Computed values

When AlGa5As6 (P31m) is calculated with GFN1-xTB (tight binding), the average volume per atom is 23.6 Å3/atom.
When SrPdPt (Imma, No. 74) is calculated with r2SCAN, the average volume per atom is 20.1 Å3/atom.
When CsRb3As4O8 (Pm) is calculated with MACE-MPA-0+D3(BJ) (machine-learned potential), the average volume per atom is 20.4 Å3/atom.
We ran PBEsol on TiVWNbO₈ (Pmmm, No. 47) and found that its average volume per atom is 10.7 Å3/atom.
When LaY (R-3m, No. 166) is calculated with PET-OMat-S (machine-learned potential), the average volume per atom is 34.5 Å3/atom.
We ran LDA on Pb₂Cd₂Se₃S (I4/mmm, No. 139) and found that its average volume per atom is 23.9 Å3/atom.
When CrMo (Pm-3m, No. 221) is calculated with MACE-MPA-0 (machine-learned potential), the average volume per atom is 13.7 Å3/atom.
When HfV₂H₄ (I4₁/a, No. 88) is calculated with PBE, the average volume per atom is 8.2 Å3/atom.
When Lu₂AlGaB₈ (Amm2, No. 38) is calculated with r2SCAN, the average volume per atom is 9.9 Å3/atom.
We ran r2SCAN on Ti2GeO6 (C222) and found that its average volume per atom is 18.8 Å3/atom.
We ran PBEsol on CsReN₂F₂ (C2/c, No. 15) and found that its average volume per atom is 18.6 Å3/atom.
When GeSiC2 (P-6m2) is calculated with r2SCAN+rVV10, the average volume per atom is 15.1 Å3/atom.
When K₆MnCl₈ (Fm-3m, No. 225) is calculated with PET-OMat-S (machine-learned potential), the average volume per atom is 32.9 Å3/atom.
Experimentally, TiO2 (P42/mnm) has a volume of 10.39 Å³/atom (300 K, diffraction). We ran PET-OMat-S (machine-learned potential) on TiO₂ (titanium dioxide) (P6₃/mmc, No. 194) and found that its average volume per atom is 24.8 Å3/atom.
Experimentally, NiBr2 (R-3m) has a volume of 24.21 Å³/atom (diffraction). We ran rVV10 on NiBr₂ (nickel bromide) (R-3m, No. 166) and found that its average volume per atom is 23.9 Å3/atom.
In the lab, Si3N4 (P63/m) shows a volume of 10.39 Å³/atom (200 K, diffraction). We ran PET-MAD-S 1.6 (machine-learned potential) on gamma-Si3N4 (Fd-3m) and found that its average volume per atom is 8.2 Å3/atom.
When CuSb2GaSe5 (P3m1) is calculated with PBE+D3(BJ), the average volume per atom is 22.3 Å3/atom.
When OsP2 (Pnnm) is measured, the volume is 14.45 Å³/atom (120 K, diffraction). We ran r2SCAN on marcasite-type osmium diphosphide and found that its average volume per atom is 14.8 Å3/atom.
We ran PBE on Pb₂SnS₂Se (P3m1, No. 156) and found that its average volume per atom is 27.4 Å3/atom.
In the lab, CuBr (P63mc) shows a volume of 23.77 Å³/atom (diffraction). We ran PET-OMAD-S (machine-learned potential) on β-CuBr (P63mc) and found that its average volume per atom is 21.8 Å3/atom.
When Cr3Si (Pm-3n) is measured, the volume is 11.81 Å³/atom (diffraction). When A15 trichromium silicide is calculated with PBEsol, the average volume per atom is 11.1 Å3/atom.
Measurements on SrAg2Si2 (I4/mmm) find a volume of 20.11 Å³/atom (diffraction). When SrAg₂Si₂ (I4/mmm, No. 139) is calculated with LDA, the average volume per atom is 19.0 Å3/atom.
We ran revPBE on AgW (Pm-3m, No. 221) and found that its average volume per atom is 16.8 Å3/atom.
When GeO2 (P3221) is measured, the volume is 13.54 Å³/atom (298 K, diffraction). We ran MACE-MPA-0+D3(BJ) (machine-learned potential) on alpha-quartz germanium dioxide and found that its average volume per atom is 13.8 Å3/atom.